MoSSe, Cl substituting for Se in a sheet, 25% Cl | TPSS (remark: doubtful) | cell spin magnetic moment: 0.427 μ_B | maximum local spin moment: 0.140 μ_B
chromium diselenide (CrSe$_2$), nanosheet | PBE | net spin moment: 0.72 μ_B/atom
SrCaPCl (P4/mmm), (110) surface, 12.1 Å film | r2SCAN | average nearest-neighbor distance: 2.879 Å | slab thickness d between the centres of the outermost atoms: 9.424 Å | minimum atomic pair distance r$_{min}$: 2.879 Å
GeSe (Pnma), neutral Ge vacancy, under +2% of biaxial strain in the (100) plane, 32-atom cell | SCAN (remark: doubtful) | cell spin magnetic moment: 0.459 μ_B | maximum local spin moment: 0.065 μ_B
monoclinic Mo$_4$S$_5$Se$_3$ (Pm) | PET-MAD-S 1.6+D3(BJ) (machine-learned potential) | volume per atom: 18.9 Å^3/atom
titanium monosilicide (TiSi), (010)-oriented film, about 8 Å thick, with Hf for the outermost Ti | PBEsol | near-Fermi-level density of states (DOS, window half-width ≈ 0.2 eV): 0.615 states/eV per atom
cubic gold (Au) (Im$\bar{3}$m) | PW91 | volume per atom: 18.2 Å^3/atom [experimental value: Au (Fm-3m): volume 16.96 Å³/atom (diffraction)]
YNbO4 (P2/c), (001) surface, 5.3 Å film | PBE | IP: 7.25 eV
zirconium(IV) oxide (ZrO$_2$), (001)-oriented film, about 8 Å thick | PBE | electron affinity: 2.34 eV
trigonal InBP$_2$ (P3m1) | PBEsol | C$_{33}$: 259.2 GPa | C$_{44}$: 40.28 GPa
hafnium(IV) selenide (HfSe$_2$), antimony replacing hafnium in a sheet, 1 in 12 | PBEsol | lattice parameter a: 3.724 Å | distance between the outermost atomic planes: 3.182 Å | average distance from the dopant site to its 6 nearest neighbors: 2.791 Å | relative variation of the area per atom: 0.696 %
orthorhombic Y$_3$InN$_4$ (Pmmm) | PBE | calculated electronic band gap: 0.81 eV
SnGe2SeTe2 (Cm), (010) surface, 4.2 Å film | PW91 | electron affinity: 3.87 eV
α-trisilicon tetranitride (P31c), neutral vacant nitrogen site (site 4 of 4), 28-atom cell | PBEsol | avg. 1NN radial relaxation around the defect (+ outward, − inward): -0.090 Å | greatest distance moved by any host atom: 0.091 Å
alpha-elemental chromium, (001) face, 9.8 Å film | PBEsol (remark: doubtful) | surface energy σ: 3.70 J/m^2 [experimental value: Cr (Im-3m): mean surface energy 2.3 J/m² (solid-vapor, at the melting point)]
hexagonal stannic selenide (SnSe$_2$) (P6$_2$22), (10$\bar{1}$1) face, 10.1 Å film | HSE06 (remark: doubtful: the cells may differ in a second way, such as a distortion that only some of them made, so their differences needn't come from the stated change) | electron affinity: 5.28 eV [experimental value: SnSe2 (P-3m1): electron affinity 5.18 eV (n-type)]
orthorhombic Ga$_3$P$_2$As (Imm2) | RPBE | volume per atom: 22.7 Å^3/atom
trigonal HfZr$_2$N$_3$ (P$\bar{3}$m1), (10$\bar{1}$0) face, 8.3 Å film | PBEsol | work function φ: 3.79 eV
tetragonal indium(II) telluride (InTe) (I4/mcm), (101) face, 5.4 Å film | PBEsol | average nearest-neighbor distance: 2.883 Å | slab thickness d between the centres of the outermost atoms: 3.521 Å | minimum atomic pair distance r$_{min}$: 2.795 Å
trigonal Al$_4$Se$_3$S (P3m1), arsenic replacing sulfur, 1 in 4 | PBE+D3(BJ) (remark: doubtful: the moment doesn't fit the electron count, so bands are partly filled on this k-mesh) | cell spin magnetic moment: 0.564 μ_B | maximum local spin moment: 0.119 μ_B
Pb2HfZrS6 (Pmc21) | r2SCAN (remark: doubtful: it includes the strain energy of another functional's geometry) | mixing energy relative to PbZrS$_3$ and PbHfS$_3$ in the Pnma structure: 0.394 meV atom⁻¹
zinc-blende AlP (F-43m), S substituting for P, 1 in 27 | rSCAN | calculated largest spacing between adjacent energy levels near the Fermi level: 1.924 eV | calculated electronic gap between occupied and empty levels: 0.000 eV [experimental value: undoped AlP (zinc blende, F-43m): band gap 2.43 eV (298 K)]
PtCuSn2 (Pnnm), (010) surface, 10.7 Å film | PBE | surface energy σ: 0.83 J/m^2
InAlPBi (R3m), (11-20) surface, 6.5 Å film | PBEsol | IP: 4.76 eV